Computed values

As measured, Sn2Eu5As6 (Pbam) has a volume of 27.68 Å³/atom (150 K, diffraction). With PBE+U, we obtain for Sn2Eu5As6 (Pbam, orthorhombic) an average volume per atom of 28.9 Å3/atom.
In experiments on ZrO2 (monoclinic, P21/c) at ambient pressure, the highest zone-centre phonon is 753 cm⁻¹ (powder, Raman spectroscopy). With rigid-ion Morse (force field), we obtain for cubic ZrO2 (Fm-3m) (at 3 GPa) (remark: without LO-TO splitting) a highest phonon wavenumber at q = 0 (without LO–TO splitting) of 725 cm⁻¹.
Calculations on B2 PdAl (Pm-3m) (at 20 GPa) with revPBE yield a density of electronic states g(E) within roughly 0.2 eV on either side of the Fermi level of 0.302 states/eV per atom and an average electron speed at the Fermi level of 10.10 10⁵ m/s.
With GGA-PBE, we obtain for Ni2EuGe2 (I4/mmm, tetragonal) (remark: doubtful) a density of electronic states g(E) within roughly 0.2 eV on either side of the Fermi level of 1.323 states/eV per atom and a spin polarization near the Fermi level of 45.83 %.